C20H14I2N4O2 (P-1): calculated and measured properties

Volume. Experiment gives 12.40 Å³/atom (293 K, diffraction). Calculations give 11.54 Å³/atom with r2SCAN+rVV10.